Task: estimate the HSE result for cubic ordered Ga0.25Al0.75P (space group P-43m, #215).
Answer: computed direct gap Eg^dir 2.31 eV and computed Eg^SOC 2.29 eV

Q: What does HSE give for monoclinic SrGeSe3 (space group C2/m, #12)?
A: The computed direct gap Eg^dir is 2.16 eV and the computed Eg^SOC is 1.97 eV.

Q: What does HSE give for monoclinic TlCuMnCl6 (space group C2, #5)?
A: The computed direct gap Eg^dir is 1.36 eV and the computed Eg^SOC is 1.23 eV.

Q: What does r2SCAN+rVV10 give for C13H11AgClN3 (space group P-1)?
A: The computed direct gap Eg^dir is 2.49 eV.

When Cs2TeI2Br4 (alloy, Fm-3m) is measured, the band gap is 1.73 eV (300 K, UV-vis absorption).
Task: estimate the HSE result for tetragonal Cs2TeI2Br4 (space group I4/mmm, #139).
Answer: computed direct gap Eg^dir 2.46 eV, computed Eg^SOC 1.82 eV and computed lowest direct bandgap including spin-orbit interaction 2.26 eV

Task: estimate the HSE result for hexagonal Rb2Si4O9 (space group P63/m, #176).
Answer: computed direct gap Eg^dir 7.03 eV and computed Eg^SOC 6.66 eV

Q: What does HSE give for orthorhombic AlS (space group Imm2, #44)?
A: The computed direct gap Eg^dir is 3.03 eV and the computed Eg^SOC is 2.22 eV.

Task: estimate the HSE result for rhombohedral Cs4KCuSb2 (space group R-3m, #166).
Answer: computed direct gap Eg^dir 1.58 eV, computed Eg^SOC 1.24 eV and computed lowest direct bandgap including spin-orbit interaction 1.43 eV

Q: What does HSE give for monoclinic Li4US4 (space group C2/m, #12)?
A: The computed direct gap Eg^dir is 2.57 eV.

Q: What does r2SCAN+rVV10 give for C13H20Br2O5 (space group P1)?
A: The computed direct gap Eg^dir is 4.51 eV.

Task: estimate the HSE result for monoclinic PdUCl6 (space group C2/m, #12).
Answer: computed direct gap Eg^dir 1.82 eV

Task: estimate the HSE result for monoclinic CsBiSiS4 (space group P21/c, #14).
Answer: computed direct gap Eg^dir 3.26 eV, computed Eg^SOC 2.64 eV and computed lowest direct bandgap including spin-orbit interaction 2.72 eV

Q: What does r²SCAN give for tetragonal KBiCu2F8 (space group I422, #97)?
A: The computed direct gap Eg^dir is 2.36 eV and the computed Eg^SOC is 2.15 eV.

Q: What does HSE give for C20H16Br2CuN8O8 (space group P-1)?
A: The computed direct gap Eg^dir is 3.02 eV.

Task: estimate the HSE result for trigonal HgAlTeI (space group P3m1, #156).
Answer: computed direct gap Eg^dir 2.72 eV, computed Eg^SOC 2.23 eV and computed lowest direct bandgap including spin-orbit interaction 2.54 eV

Task: estimate the r2SCAN+rVV10 result for monoclinic C6H16GaNO (space group P21, #4).
Answer: computed direct gap Eg^dir 5.19 eV